Computed values

r²SCAN run on mercury(II) cyanamide (HgCN2) (space group P21/c, monoclinic) finished: theoretical maximum gap around the Fermi energy = 2.236 eV, theoretical E_gap (HOMO-LUMO) = 2.236 eV
r²SCAN run on copper(I) tetracyanoborate (CuBC4N4) (space group P-43m, cubic), Br on the B site, 1 in 4 finished: avg. dopant–NN distance (4 neighbors) = 2.484 angstrom, change in average atomic volume = 13.59 %
PBEsol run on Nd2Fe2O3Se2 (space group I4/mmm), (100) surface, 3.9 Å film finished: average nearest-neighbor distance ⟨d_NN⟩ = 2.208 angstrom, film thickness t from the outermost nuclear positions = 4.085 angstrom, shortest interatomic contact = 2.008 angstrom
r²SCAN run on SnGe2Si3N8 (space group Pm, monoclinic), Cr on the Ge site (site 1 of 2), 1 in 4 finished: lattice parameter along the a axis = 7.881 angstrom, b-axis lattice constant = 3.044 angstrom, c-axis lattice parameter = 8.006 angstrom, avg. dopant–NN distance (4 neighbors) = 1.850 angstrom, change in average atomic volume = 0.438 %
optB88-vdW run on intermetallic Cu4Al3 (space group R3m, rhombohedral), Zn on the Al site (site 3 of 3), 16.7% Zn finished: density of states within about 0.4 eV of the Fermi energy = 0.281 states/eV per atom
PBEsol run on intermetallic ZnInSn (space group F-43m, cubic), (110) surface, 13.9 Å film finished: theoretical bandgap energy = 0.00 eV
r²SCAN run on Ga4Al4P5As3 (space group Pmm2), neutral P-on-Ga antisite (site 2 of 4), 32-atom cell finished: average outward displacement of the defect's nearest neighbors = 0.022 angstrom, largest atomic shift in the host crystal = 0.067 angstrom
BEEF-vdW run on zirconium titanium molybdenum silicide ZrTiMo2Si4 (space group Pmm2, orthorhombic), Ta on the Zr site, 1 in 4 finished: substitution energy E_sub = 0.11 eV
PET-OMat-S (machine-learned potential) run on Al3GaS4Se2 (space group Cm) finished: bulk elastic modulus = 27 GPa
PBEsol run on Y8P4Se3 (space group C2/m, monoclinic), neutral P monovacancy (site 3 of 3), 30-atom cell, from the pure elements finished: defect formation energy = 3.68 eV
LDA run on intermetallic Pd2AgGa (space group P4/mmm, tetragonal), (110) surface, 4.1 Å film (remark: doubtful) finished: density of states within about 0.2 eV of the Fermi energy = 0.484 states/eV per atom
r²SCAN run on In2SiS (space group P-4m2, tetragonal) finished: bulk elastic modulus = 55 GPa
GAM run on HgGeSb2 (space group I-42d, tetragonal), (110) surface, 11.2 Å film finished: CBM depth below vacuum = 4.25 eV
r²SCAN run on FePtNi2 (space group I4/mmm), neutral Fe-on-Ni antisite, 32-atom cell, from the pure elements finished: defect formation energy = -0.07 eV
BEEF-vdW run on RuCo4Ag3 (space group P1) finished: magnetic moment = 0.89 μB/atom
SevenNet-l3i5+D3(BJ) (machine-learned potential) run on CdZn2Mg2Se4Te (space group Cm, monoclinic) finished: E_mix (ref. Mg2Zn3Se4Te and Mg2Cd3Se4Te, both R3m) = 4.003 meV/atom
HSEsol run on Ruddlesden-Popper Fe2Sr3O6, (101) surface, 3.7 Å film (remark: not the ground state; doubtful: this k-mesh is coarse for a metal) finished: CBM depth below vacuum = 2.08 eV
WC run on barium magnesium copper arsenide BaMgCuAs2 (space group I-4m2, tetragonal), (100) surface, 6.3 Å film (remark: doubtful: it includes the strain energy of another functional's geometry) finished: surface energy σ = 0.97 J m⁻²
r²SCAN run on Ga8N3P3Sb2 (space group P1, triclinic), C on the N site (site 3 of 3), 1 in 6 finished: lattice parameter along the a axis = 3.612 angstrom, b-axis lattice constant = 6.979 angstrom, c-axis lattice parameter = 12.77 angstrom, avg. dopant–NN distance (4 neighbors) = 1.984 angstrom, change in average atomic volume = -0.600 %
optB88-vdW run on scandium zinc nitride Sc2ZnN (space group Cmcm, orthorhombic) finished: density of states within about 0.2 eV of the Fermi energy = 0.477 states/eV per atom
EAM (force field) run on intermetallic Fe2CoPt5Ni4 (space group P1, triclinic) finished: G_VRH = 49.47 GPa, polycrystalline Young's modulus (Hill) = 137.0 GPa, frequency of the highest optical mode at Γ in the computed cell = 265.7 cm⁻¹, E_mix (ref. FePt3Ni2 and FeCo3Ni2, both P-1) = -23.87 meV/atom, Poisson's ratio (Voigt–Reuss–Hill average) = 0.385, isotropic aggregate V_P = 4.131 km/s
LDA run on copper gallium telluride CuGa2Te4, (101)-oriented slab, about 10 Å thick (on the ordered crystal's own axes) finished: workfunction = 5.25 eV
mBEEF run on lutetium zirconium oxide Lu2ZrO5 (space group Cmcm, orthorhombic), (001) surface, 16.1 Å film finished: CBM depth below vacuum = 1.44 eV
HSE06 run on zircon-type LuVO4 (space group I41/amd), W substituting for Lu, 16.7% W (remark: doubtful) finished: theoretical maximum gap around the Fermi energy = 2.072 eV [lab value: undoped LuVO4 (I41/amd): band gap 3.87 eV (luminescence excitation spectra)]
PBEsol run on MgTiRh4Zn2 (space group P4/mmm), neutral Rh-on-Mg antisite, 32-atom cell, from the pure elements finished: defect formation energy = 1.70 eV
MACE-MPA-0 (machine-learned potential) run on thallium aluminum gallium selenide Tl2AlGaSe4 (space group I-42m, tetragonal) finished: frequency of the highest optical mode at Γ in the computed cell = 332.2 cm⁻¹
BEEF-vdW run on intermetallic Mg8Rh2Au (space group C2/m, monoclinic) (remark: doubtful: it includes the strain energy of another functional's geometry) finished: formation energy per atom = -0.36 eV/atom
PBEsol run on intermetallic NbNi2Al5 (space group I4/mmm, tetragonal), (100) surface, 3.9 Å film finished: density of states within about 0.2 eV of the Fermi energy = 0.551 states/eV per atom
PBEsol run on potassium tantalum niobium oxide K4Ta3NbO12 (space group Im-3m, cubic), W on the Ta site, 1 in 6 (remark: doubtful) finished: total spin moment per cell = 0.326 μB, maximum site-projected spin moment = 0.048 μB
EAM (force field) run on intermetallic TaCo8 (space group I4/mmm, tetragonal) finished: softest optical mode frequency at q = 0 (negative if unstable) = 130.3 cm⁻¹
r²SCAN run on D019 Ir3Mo, Rh on the Mo site, 1 in 6 finished: lattice parameter along the a axis = 5.502 angstrom, c-axis lattice parameter = 4.380 angstrom, avg. dopant–NN distance (12 neighbors) = 2.741 angstrom, change in average atomic volume = -0.215 %
PBEsol run on CaScAuTe3 (space group P21/m) finished: softest optical mode frequency at q = 0 (negative if unstable) = 26.38 cm⁻¹